{"compound": "Ruddlesden-Popper Sr2ZrO4", "space_group": "I4/mmm", "system": "at 12 GPa", "method": "DFT (PBEsol)", "theoretical lowest direct band-gap energy E_dir [eV]": 3.232}
{"compound": "ZnTe", "method": "DFT (PBEsol)", "remark": "without LO-TO splitting", "ω_max(Γ) [cm⁻¹]": 182, "expt.": "highest zone-centre phonon 176.8 cm⁻¹ (inelastic neutron scattering at room temperature)"}
{"compound": "W₂Se₃Te", "space_group": "P3m1", "system": "+3% biaxial (0001) strain at constant perpendicular cell length", "method": "rev-vdW-DF2", "theoretical energy gap [eV]": 0.5}
{"compound": "wurtzite InAs", "space_group": "P63mc", "system": "+0.75% shear strain between [1-100] and [11-20]", "method": "DFT (PBEsol)", "theoretical energy gap [eV]": 0.0, "expt.": "InAs (wurtzite, P63mc): band gap 0.44 eV (nanostructure, 300 K, polarized photocurrent spectroscopy)"}
{"compound": "antifluorite Rb₂S", "space_group": "Fm3̄m", "system": "at a pressure of 1 GPa", "method": "DFT (r2SCAN)", "V/N [Å3/atom]": 37, "expt.": "Rb2S (Fm-3m) at ambient pressure: volume 37.31 Å³/atom (diffraction)"}
{"compound": "AuInO2", "space_group": "P3m1", "method": "DFT (r2SCAN)", "electronic DOS in a window of about ±0.2 eV centered on the Fermi energy [states/eV per atom]": 0.380, "⟨vF⟩ [10⁵ m/s]": 2.786}
{"compound": "W₃MoGeSi₇", "space_group": "Cm", "system": "+2.4% biaxial (001) strain at constant perpendicular cell length", "method": "r2SCAN+rVV10", "electronic DOS in a window of about ±0.4 eV centered on the Fermi energy [states/eV per atom]": 0.128}
{"compound": "SrNiMn₂O₆", "space_group": "C2/m", "method": "PBE+U", "V/N [Å3/atom]": 11}
{"compound": "WMoSe₄", "system": "sheet, uniaxial ΔL/L0 = -0.75% along the in-plane direction orthogonal to a shortest lattice vector", "method": "DFT (PBEsol)", "lattice parameter along the a axis [Å]": 3.276, "unit-cell parameter b [Å]": 5.625, "mean nearest-neighbour (NN) spacing [Å]": 2.515, "vertical distance between the top and bottom atoms [Å]": 3.347, "shortest Se–neighbor distance in the first coordination shell [Å]": 2.514, "distance from selenium to the furthest atom in its first coordination sphere [Å]": 2.524}
{"compound": "PbGeSi14", "space_group": "P-42m", "method": "DFT (r2SCAN)", "theoretical lowest direct band-gap energy E_dir [eV]": 0.173}
{"compound": "PbTiO₂Te", "space_group": "P4mm", "method": "RPBE", "remark": "doubtful: the gap is so narrow that the bands may be inverted", "hole eff. mass (directional harmonic avg.) [m_0]": 0.480}
{"compound": "Hf₃Zr₃WN₇", "space_group": "I4mm", "method": "PET-OMAD-S (machine-learned potential)", "compression modulus [GPa]": 261}
{"compound": "AlSb", "method": "DFT (PBE)", "VRH Poisson's ratio": 0.255, "empirical-model Hv [GPa]": 4.387, "aggregate compressional wave velocity VP [km s⁻¹]": 4.640, "S-wave velocity of the polycrystalline material [km s⁻¹]": 2.661, "Debye temperature ΘD from the average sound velocity [K]": 282.9, "expt.": "Poisson's ratio 0.26 (polycrystal, 298 K), Knoop hardness 4 GPa, longitudinal speed of sound 4.91 km/s, transverse speed of sound 2.84 km/s, Debye temperature 295.4 K (zincblende, from elastic constants, referred to 0 K)"}
{"compound": "TiZrNTe₂", "system": "sheet, biaxial strain ε∥ = +1.5%", "method": "DFT (PBEsol)", "mean nearest-neighbour (NN) spacing [Å]": 2.483, "vertical distance between the top and bottom atoms [Å]": 6.308, "shortest Te–neighbor distance in the first coordination shell [Å]": 2.799, "distance from tellurium to the furthest atom in its first coordination sphere [Å]": 2.935}
{"compound": "cubic BaTiO3", "space_group": "Pm-3m", "method": "MACE-MPA-0 (machine-learned potential)", "E_f [eV atom⁻¹]": -3.2, "expt.": "BaTiO3 (P4mm): formation enthalpy -1660 kJ/mol (298 K, Barin's thermochemical tables)"}
{"compound": "NaCl", "space_group": "F-43m", "method": "DFT (PBE)", "largest normal-mode wavenumber at the simulation cell's Brillouin-zone center [cm⁻¹]": 190.3, "energy difference ΔE vs. the rock salt (B1) structure [meV/atom]": 67.75}
{"compound": "Zr₃CoNi₄Si₄", "space_group": "Pm", "method": "PET-OMat-S (machine-learned potential)", "lowest Γ-point phonon frequency excluding acoustic modes (imaginary reported as negative) [cm⁻¹]": 81.70}
{"compound": "Zr2S2SeTe", "system": "sheet, +3% biaxial strain in its plane", "method": "DFT (PBE)", "theoretical lowest direct band-gap energy E_dir [eV]": 0.445}
{"compound": "GeSn₃C₄", "space_group": "Pmm2", "method": "r2SCAN+rVV10", "E_f [eV atom⁻¹]": 0.8}
{"compound": "Sn₂CGe", "space_group": "P6₃mc", "system": "-1% (0001) biaxial strain", "method": "DFT (PBEsol)", "V/N [Å3/atom]": 21}
{"compound": "WMo3O8", "space_group": "P2/m", "method": "DFT (r2SCAN)", "E_f [eV atom⁻¹]": -2.1}
{"compound": "Cu₆AlSn", "space_group": "Pmm2", "system": "ε_[001] = -1.5%, uniaxial", "method": "DFT (PBEsol)", "distance from tin to the furthest atom in its first coordination sphere [Å]": 2.684, "average transverse strain [%]": 0.576}
{"compound": "ScInGa2Al2N6", "space_group": "Cm", "system": "+1% biaxial strain in the (100) plane", "method": "DFT (r2SCAN)", "lattice parameter along the a axis [Å]": 11.85, "unit-cell parameter b [Å]": 3.304, "c [Å]": 7.848, "theoretical density [g/cm^3]": 4.891, "mean nearest-neighbour (NN) spacing [Å]": 1.950, "shortest Ga–neighbor distance in the first coordination shell [Å]": 1.918}
{"compound": "SiGe", "space_group": "F-43m", "system": "on the lattice of SiSn", "method": "MACE-MPA-0 (machine-learned potential)", "compression modulus [GPa]": 25}
{"compound": "KF", "space_group": "Fm3̄m", "method": "PBE+D3(BJ)", "V/N [Å3/atom]": 19, "expt.": "volume 19.11 Å³/atom (diffraction)"}
{"compound": "Li4Ti3Cr2O12", "space_group": "P-1", "method": "PBE+U", "highest spin moment of any atom [μB]": 2.170}
{"compound": "NbReSe₂Te₂", "space_group": "P3m1", "method": "vdW-DF-cx", "net spin moment [μ_B/atom]": 0.0}
{"compound": "Li₉Si₄", "space_group": "P6₃/mmc", "method": "RPBE", "remark": "doubtful: it includes the strain energy of another functional's geometry", "E_f [eV atom⁻¹]": -0.2}
{"compound": "PtPdGe₂", "space_group": "Pmc2₁", "method": "optB88-vdW", "electronic DOS in a window of about ±0.2 eV centered on the Fermi energy [states/eV per atom]": 0.280}
{"compound": "PdMn₂", "space_group": "P3̄m1", "method": "DFT (PBE)", "remark": "not the ground state; without LO-TO splitting", "ω_max(Γ) [cm⁻¹]": 253}
{"compound": "Mg₂H₂O₃", "system": "sheet, biaxial strain ε∥ = +0.75%", "method": "HSE06@PBE", "E_vac − E_CBM [eV]": 0.9}
{"compound": "In4Te2SeS", "space_group": "P3m1", "method": "PET-OMat-S+D3(BJ) (machine-learned potential)", "compression modulus [GPa]": 27}